DFT results

Calculations on Sn4Mn [Im-3m, #229] with DFT-HSE06 yield a C44 of 26.89 GPa, a maximum spin magnetic moment on a single atom of 4.072 μ_B, a Poisson's ratio (Hill) of 0.271, an isotropic aggregate V_P of 3.582 km/s, a v_t (polycrystal) of 2.008 km/s and a Debye temperature from elastic constants of 223.6 K.
With rVV10, we obtain for TlSiS3 [P-31m] a C44 of 5.20 GPa and a Poisson's ratio (Hill) of 0.312.
Calculations on Pb2Ni2BaO7 [I4/mmm, #139] with SevenNet-0 (machine-learned potential) (remark: not the ground state) yield a C44 of 42.48 GPa, a Poisson's ratio (Hill) of 0.322, an isotropic aggregate V_P of 5.024 km/s, a v_t (polycrystal) of 2.576 km/s and a Debye temperature from elastic constants of 357.3 K.
Calculations on Mg5CdS4Te2 [P3m1, #156] with SevenNet-0 (machine-learned potential) yield a C44 of 13.62 GPa, a Poisson's ratio (Hill) of 0.341, an isotropic aggregate V_P of 4.543 km/s, a v_t (polycrystal) of 2.233 km/s and a Debye temperature from elastic constants of 248.4 K.
Calculations on V4TaZr3Ge4 [I4mm, #107] with PET-MAD-S 1.6 (machine-learned potential) yield a C44 of 81.67 GPa, a Poisson's ratio (Hill) of 0.338, an isotropic aggregate V_P of 5.236 km/s, a v_t (polycrystal) of 2.591 km/s and a Debye temperature from elastic constants of 340.7 K.
With PET-OMat-S (machine-learned potential), we obtain for ZnGePAs [R3m] a C44 of 27.99 GPa, a Poisson's ratio (Hill) of 0.259, an isotropic aggregate V_P of 4.794 km/s, a v_t (polycrystal) of 2.733 km/s and a Debye temperature from elastic constants of 321.9 K.
Calculations on NaK2Sb [F-43m, #216] with DFT-PBEsol yield a C44 of 11.37 GPa, a Poisson's ratio (Hill) of 0.290, an isotropic aggregate V_P of 3.144 km/s, a v_t (polycrystal) of 1.709 km/s and a Debye temperature from elastic constants of 177.9 K.
Calculations on GaHg2CuS4 [I-4, #82] with DFT-PBEsol yield a C44 of 34.19 GPa, a max. Γ phonon freq. (computed cell) of 337.5 cm^-1, a Poisson's ratio (Hill) of 0.349, an isotropic aggregate V_P of 4.038 km/s, a v_t (polycrystal) of 1.946 km/s and a Debye temperature from elastic constants of 234.2 K.
With DFT-PBEsol, we obtain for hcp Os a C44 of 279.0 GPa, a max. Γ phonon freq. (computed cell) of 224.1 cm^-1, a Poisson's ratio (Hill) of 0.242, an isotropic aggregate V_P of 5.987 km/s, a v_t (polycrystal) of 3.493 km/s and a Debye temperature from elastic constants of 479.7 K. As measured, it has a C44 of 270 GPa (single crystal), a Poisson's ratio of 0.25 (hcp, 298 K, annealed), a longitudinal speed of sound of 5750 m/s (polycrystal, 293 K), a transverse speed of sound of 3340 m/s (hcp) and a Debye temperature of 500 K (compiled low-temperature limit).
With PET-OMAD-S+D3(BJ) (machine-learned potential), we obtain for YCsSe2 [P-3m1, #164] a C44 of 22.94 GPa, a Poisson's ratio (Hill) of 0.270, an isotropic aggregate V_P of 3.675 km/s, a v_t (polycrystal) of 2.063 km/s and a Debye temperature from elastic constants of 219.8 K.
Calculations on BaSrZn2SiGa [P3m1, #156] with DFT-PBEsol yield a C44 of 26.49 GPa, a bulk resistivity × MFP, directional mean of 20.19 10⁻¹⁶ Ω m², a basal-plane resistivity scaling figure of merit (ρ_0λ) of 14.91 10⁻¹⁶ Ω m², a Poisson's ratio (Hill) of 0.272, an isotropic aggregate V_P of 3.966 km/s and a v_t (polycrystal) of 2.219 km/s.
With SevenNet-l3i5 (machine-learned potential), we obtain for Cu2AlBa [R3m, #160] a C44 of 8.31 GPa, a Poisson's ratio (Hill) of 0.329, an isotropic aggregate V_P of 3.670 km/s, a v_t (polycrystal) of 1.854 km/s and a Debye temperature from elastic constants of 215.3 K.
With PET-OMat-S (machine-learned potential), we obtain for Sc3N2 [P-3m1, #164] a C44 of 36.09 GPa, a Poisson's ratio (Hill) of 0.263, an isotropic aggregate V_P of 7.405 km/s, a v_t (polycrystal) of 4.202 km/s and a Debye temperature from elastic constants of 573.5 K.
Calculations on Ga4BAs5 [R3m, #160] with MACE-MPA-0 (machine-learned potential) yield a C44 of 31.69 GPa, a Poisson's ratio (Hill) of 0.285, an empirically estimated Vickers hardness of 5.389 GPa, an isotropic aggregate V_P of 4.840 km/s, a v_t (polycrystal) of 2.655 km/s and a Debye temperature from elastic constants of 315.5 K.
With PET-MAD-S 1.6 (machine-learned potential), we obtain for NaRbTeI6 [P312, #149] (remark: doubtful: it relaxed to a cell whose proportions differ from the given one's by over 8%) a C44 of 5.38 GPa, a Poisson's ratio (Hill) of 0.296, an isotropic aggregate V_P of 2.005 km/s, a v_t (polycrystal) of 1.080 km/s and a Debye temperature from elastic constants of 97.57 K.
With MACE-MPA-0 (machine-learned potential), we obtain for Nb3Ti2Mo4 [P-3m1] a C44 of 82.70 GPa, a Poisson's ratio (Hill) of 0.380, an isotropic aggregate V_P of 5.527 km/s, a v_t (polycrystal) of 2.430 km/s and a Debye temperature from elastic constants of 319.4 K.
With GFN1-xTB (tight binding), we obtain for ordered Ga0.2Al0.8P [I-4, #82] a C44 of 46.10 GPa, a Poisson's ratio (Hill) of 0.262, an empirically estimated Vickers hardness of 5.468 GPa, an isotropic aggregate V_P of 6.631 km/s, a v_t (polycrystal) of 3.765 km/s and a Debye temperature from elastic constants of 447.4 K.
With SevenNet-l3i5 (machine-learned potential), we obtain for Sn2ZnFeO6 [R3, #146] a C44 of 14.83 GPa, a Poisson's ratio (Hill) of 0.401, an isotropic aggregate V_P of 5.139 km/s, a v_t (polycrystal) of 2.089 km/s and a Debye temperature from elastic constants of 307.2 K.
With PET-OMat-S (machine-learned potential), we obtain for Hf4SiC2S [P-6m2, #187] a C44 of 123.8 GPa, a Poisson's ratio (Hill) of 0.237, an isotropic aggregate V_P of 5.290 km/s, a v_t (polycrystal) of 3.106 km/s and a Debye temperature from elastic constants of 412.8 K.
With DFT-r2SCAN, we obtain for PdAl2 [Fm-3m] a C44 of 42.99 GPa, a Poisson's ratio (Hill) of 0.357, an isotropic aggregate V_P of 5.773 km/s, a v_t (polycrystal) of 2.721 km/s and a Debye temperature from elastic constants of 353.8 K.
Calculations on In2PtPd [Fm-3m, #225] with DFT-PBEsol yield a C44 of 53.41 GPa and a Poisson's ratio (Hill) of 0.409.
With PET-MAD-S 1.6 (machine-learned potential), we obtain for ZnAgAu2 [P4/mmm, #123] a C44 of 40.85 GPa, a Poisson's ratio (Hill) of 0.405, an isotropic aggregate V_P of 3.091 km/s, a v_t (polycrystal) of 1.236 km/s and a Debye temperature from elastic constants of 163.2 K.
With PET-OMat-S+D3(BJ) (machine-learned potential), we obtain for Zn4Cd4S7Se [P3m1, #156] a C44 of 15.73 GPa, a Poisson's ratio (Hill) of 0.354, an isotropic aggregate V_P of 4.411 km/s, a v_t (polycrystal) of 2.096 km/s and a Debye temperature from elastic constants of 248.3 K.
Calculations on IrMo7 [I4/mmm, #139] with PET-OMat-S (machine-learned potential) yield a C44 of 99.74 GPa, a Poisson's ratio (Hill) of 0.333, an isotropic aggregate V_P of 5.754 km/s, a v_t (polycrystal) of 2.881 km/s and a Debye temperature from elastic constants of 384.6 K.
With Stillinger-Weber (force field), we obtain for Hg7S2Se2Te3 [R3m, #160] a C44 of 15.69 GPa, a Poisson's ratio (Hill) of 0.351, an isotropic aggregate V_P of 2.963 km/s, a v_t (polycrystal) of 1.420 km/s and a Debye temperature from elastic constants of 154.0 K.
With PET-OMAD-S (machine-learned potential), we obtain for InScO3 [P63/mmc] (on the lattice of InGaO3) a C44 of 64.24 GPa, a Poisson's ratio (Hill) of 0.378, an isotropic aggregate V_P of 7.429 km/s, a v_t (polycrystal) of 3.289 km/s and a Debye temperature from elastic constants of 488.5 K.
Calculations on Ga2InP2As [I-4m2, #119] with GFN1-xTB (tight binding) yield a C44 of 42.26 GPa, a Poisson's ratio (Hill) of 0.299, an empirically estimated Vickers hardness of 4.880 GPa, an isotropic aggregate V_P of 4.963 km/s, a v_t (polycrystal) of 2.657 km/s and a Debye temperature from elastic constants of 307.8 K.
Calculations on HfPdAgAl [F-43m] with DFT-HSE06 yield a C44 of 56.45 GPa and a Poisson's ratio (Hill) of 0.402.
Calculations on RbIrF6 [R-3m] with DFT-PBEsol yield a C44 of 4.14 GPa, a maximum spin magnetic moment on a single atom of 0.992 μ_B, a Poisson's ratio (Hill) of 0.311, an isotropic aggregate V_P of 2.184 km/s, a v_t (polycrystal) of 1.144 km/s and a Debye temperature from elastic constants of 149.0 K.
With DFT-r2SCAN, we obtain for CsCl-type InLa [Pm-3m] a C44 of 40.02 GPa and a Poisson's ratio (Hill) of 0.309.
With PET-OMat-S (machine-learned potential), we obtain for Al3In2P4Sb [R3m, #160] a C44 of 29.63 GPa, a Poisson's ratio (Hill) of 0.278, an empirically estimated Vickers hardness of 4.946 GPa, an isotropic aggregate V_P of 5.344 km/s, a v_t (polycrystal) of 2.963 km/s and a Debye temperature from elastic constants of 337.2 K.
Calculations on AlB2N2P [I-4m2, #119] with PET-OMAD-S (machine-learned potential) yield a C44 of 187.1 GPa, a Poisson's ratio (Hill) of 0.188, an empirically estimated Vickers hardness of 24.43 GPa, an isotropic aggregate V_P of 11.50 km/s, a v_t (polycrystal) of 7.126 km/s and a Debye temperature from elastic constants of 1111 K.